Calculated properties

PdS (P63/mmc) | r²SCAN | volume: 16.2 Å³/atom [lab value: PdS (P42/m): volume 17.08 Å³/atom (diffraction)]
InAs7O12 (P1) | TASK (remark: doubtful) | hole mass (harmonic mean over directions): 2.667 m_e
vanadium tungsten oxide (VW3O8) (Immm) | r²SCAN | magnetic moment: 0.07 μB/atom
NiTa2F12 (P-1) | r2SCANh | theoretical band gap: 5.41 eV
BaCuPO4 (I-4) | HSE06 (remark: doubtful: it relaxed to a cell whose proportions differ from the given one's by over 8%) | volume: 17.0 Å³/atom
PtAgCuAl (Pmmm), -1.6% biaxial strain in the (001) plane | r²SCAN | longest distance from Ag to its first shell of neighbours: 2.855 Å | strain normal to the (001) plane: 1.738 %
C10H4N2S2 (P-1), at 4 GPa | LDA | electron effective mass: 1.55 m_e
ZrSnSe4 (P2/m) | LDA (remark: doubtful: it includes the strain energy of another functional's geometry) | formation energy: -0.77 eV/atom
Y-Au-Zn compound Y4Au3Zn (P4/mmm), -1% biaxial strain in the (001) plane | PBEsol | volume: 22.0 Å³/atom
Y3CoInS7 (P63) | SevenNet-0 (machine-learned potential) (remark: without LO-TO splitting) | highest zone-center phonon: 341 cm-1
1T-hafnium diselenide, -1.5% uniaxial strain along [0001] | rev-vdW-DF2 (remark: doubtful: the gap is so narrow that the bands may be inverted) | electron effective mass: 0.42 m_e
Cd2Zn4S2TeSe3 (Cm) | PBEsol | volume: 24.1 Å³/atom
PuAl3 (R-3m) | HISS (remark: not the ground state) | density of states within about 0.4 eV of the Fermi level: 0.267 states/eV per atom | spin polarisation near the Fermi level: -10.70 % | largest spin moment on one atom: 4.779 μB
cobalt rhodium arsenide (CoRhAs2) (P-3m1) | PET-OMat-S (machine-learned potential) (remark: without LO-TO splitting) | highest zone-center phonon: 266 cm-1
lead aluminum tin oxide (PbAl2SnO6) (Amm2) | PBEsol | onset of strong absorption (10 per μm): 2.324 eV | reflectance at 589 nm: 20.12 % | refractive index at 589 nm: 2.591 | extinction coefficient at 589 nm: 0.284 | refractive index at 193 nm: 2.055 | extinction coefficient at 193 nm: 1.200
TaP (tantalum phosphide) (Cmcm) | PBEsol | density of states within about 0.2 eV of the Fermi level: 0.476 states/eV per atom | mean Fermi velocity: 4.683 10⁵ m/s
lanthanum indium nitride (La6In2N) (Fm-3m) | HSE06 (remark: doubtful: it includes the strain energy of another functional's geometry) | formation energy: -0.65 eV/atom
ZrSe3 (zirconium triselenide) (Cmcm), -3% biaxial strain in the (010) plane, other dimensions held | optB88-vdW | theoretical band gap: 0.00 eV [lab value: unstrained ZrSe3 (ZrSe3 type, P21/m): optical gap 1.2 eV (optical absorption)]
mercury indium gallium sulfide (HgInGa4S8) (P-42m) | PET-MAD-S 1.6 (machine-learned potential) (remark: doubtful: it relaxed to a cell whose proportions differ from the given one's by over 8%) | formation energy: -0.72 eV/atom
Ti-Sn compound Ti3Sn (Pm-3m), on the lattice of Sc3Sn | rSCAN | density of states within about 0.2 eV of the Fermi level: 0.896 states/eV per atom | mean Fermi velocity: 2.831 10⁵ m/s | spin polarisation near the Fermi level: -13.84 % | largest spin moment on one atom: 1.046 μB
CBr4N2S3 (Pna21), at 3 GPa | optB88-vdW | volume: 20.8 Å³/atom
ScPTe (P4/nmm) | r²SCAN | density: 4.867 g/cm³ | mean distance to the nearest neighbour: 2.764 Å | lattice constant a: 3.644 Å | lattice constant c: 10.46 Å | mean distance from the P site to its 8 nearest neighbours: 2.671 Å
lithium iron iodide (LiFeI4) (P2/m), spins alternating (010) planes | MS1 (remark: doubtful: it includes the strain energy of another functional's geometry) | energy relative to the ferromagnetic start: -38.48 meV per Fe atom
barium bismuth oxide (Ba4BiO6) (R-3c) | r²SCAN | lattice constant a: 10.60 Å | lattice constant c: 12.97 Å | density: 6.750 g/cm³ | mean distance to the nearest neighbour: 2.448 Å | shortest distance from O to its first shell of neighbours: 2.282 Å | longest distance from O to its first shell of neighbours: 2.282 Å
SnPb2STe2 (C2/c) | HSE12 (remark: doubtful: it includes the strain energy of another functional's geometry) | energy relative to the Imm2 order: 6.669 meV/atom
Ac2SiI2 (P-3m1) | rev-vdW-DF2 (remark: doubtful: the gap is so narrow that the bands may be inverted) | electron effective mass: 0.28 m_e
Al2Ga3N3As2 (C2), +1.5% biaxial strain in the (001) plane | SevenNet-0 (machine-learned potential) | energy relative to the unstrained cell: 2.166 meV/atom | mean in-plane stress, positive in tension: 1.510 GPa
HfZrOsCo (F-43m) | r²SCAN | elastic constant C12: 124.2 GPa | elastic constant C44: 85.57 GPa | largest spin moment on one atom: 1.507 μB | Poisson's ratio (Hill average): 0.296 | longitudinal speed of sound in a polycrystal: 4.828 km/s | transverse speed of sound in a polycrystal: 2.600 km/s
TeOCl4 (I4/m) | r2SCAN+rVV10 | shear modulus (Hill average): 15.79 GPa | Young's modulus (Hill average): 39.04 GPa | Poisson's ratio (Hill average): 0.237
Ta2VO6 (P42/mnm), +2% biaxial strain in the (100) plane | PBEsol+DMFT (remark: not the ground state) | largest lasting moment of a d shell in the paramagnet: 2.915 μB | largest instantaneous moment of a d shell: 3.010 μB
W6Si3C2N (P2), +0.5% biaxial strain in the (001) plane | PET-OMAD-S (machine-learned potential) | volume: 12.9 Å³/atom
MgScInSiO6 (R3) | MACE-MPA-0 (machine-learned potential) (remark: without LO-TO splitting) | highest zone-center phonon: 678 cm-1